First-principles data

At the r2SCAN+SOC level, NbW2Ir3 in P4/mmm shows an atomic volume of 15.2 A^3/atom.
At the MS-B86bl level, HfWB2 in Amm2 shows an atomic volume of 11.3 A^3/atom.
According to PET-OMat-S (machine-learned potential), La4SnSe3 in I4/mmm has an atomic volume of 30.4 A^3/atom.
At the DFT-r2SCAN level, ordered Mg0.25Cd0.75Te in P3m1 shows an atomic volume of 34.9 A^3/atom.
According to r2SCAN+D3(BJ), BiSbSTe2 in C2/m has an atomic volume of 31.2 A^3/atom.
According to DFT-PBEsol, Cu2Sn3 in P-3m1 has an atomic volume of 20.6 A^3/atom.
According to rSCAN, CsMg4Bi3 in P4/mmm has an atomic volume of 34.2 A^3/atom.
At the PET-OMAD-S (machine-learned potential) level, NbRuAs in F-43m shows an atomic volume of 17.2 A^3/atom.
According to DFT-r2SCAN, MgYCu2 in Fm-3m has an atomic volume of 18.1 A^3/atom.
According to mBEEF, Hf4CN3 in P4/mmm has an atomic volume of 11.5 A^3/atom.
According to DFT-PBEsol, AgSb in I41/amd has an atomic volume of 21.6 A^3/atom.
At the DFT-r2SCAN level, ordered Si0.5Sn0.5 in I212121 shows an atomic volume of 26.8 A^3/atom.
At the rVV10 level, NbOCl2Br in C2/m (pressurized to 2 GPa) shows an atomic volume of 22.1 A^3/atom.
At the DFT-HSE06 level, YCu3Ga2 in Cmmm shows an atomic volume of 15.9 A^3/atom.
According to DFT-r2SCAN, ordered BaAl2Si1.5Sn0.5 in P-4m2 has an atomic volume of 23.3 A^3/atom.
At the vdW-DF2 level, Na2SrSbH in P4/mmm shows an atomic volume of 25.1 A^3/atom.
According to DFT (LDA), BaHOBr in P63mc has an atomic volume of 22.0 A^3/atom.
At the PBEsol+U level, Tl2CdZnF6 in P4/mmm (at 6 GPa) shows an atomic volume of 14.4 A^3/atom.
According to DFT-HSE06, Mg2ZnCd3Se3Te3 in Cm has an atomic volume of 30.2 A^3/atom.
At the mBEEF level, Mg2CdO3 in P-3m1 (ε_biax = +0.8% in the (10-10) plane) shows an atomic volume of 10.7 A^3/atom.
According to DFT-r2SCAN, In4NSb3 in P3m1 has an atomic volume of 30.0 A^3/atom.
According to MACE-MPA-0 (machine-learned potential), NiB in Cmcm (-4.5% uniaxial strain along [010]) has an atomic volume of 7.8 A^3/atom. When unstrained NiB (Cmcm) is measured, the volume is 8.02 Å³/atom (diffraction).
According to DFT-PBEsol, RbNa2NbO4 in I-42m has an atomic volume of 16.7 A^3/atom.
According to vdW-DF3-opt1, ordered Ga0.5Al0.5Bi in R3m has an atomic volume of 32.1 A^3/atom.